At the r2SCAN+D3 level, ZrI₃ (zirconium(III) iodide) [Pmmn, no. 59] shows a volume per atom of 38.9 A^3/atom. Measurements on ZrI3 (P63/mcm) find a volume of 37.78 Å³/atom (diffraction).
According to DFT (LDA), alpha-disodium molybdate has a high-frequency dielectric constant of 3.03.
At the revTPSS level, KH₃Se₂O₆ (potassium trihydrogen selenite) [Pbcn, no. 60] shows a heat of formation of -0.96 eV per atom. Measurements on KH3Se2O6 (Pbcn) find a formation enthalpy of -1329.1 kJ/mol (polycrystal, 298.15 K, solution calorimetry).
According to SCAN, LuCd₄O₁₀B₃ [Cm, no. 8] has a heat of formation of -2.24 eV per atom.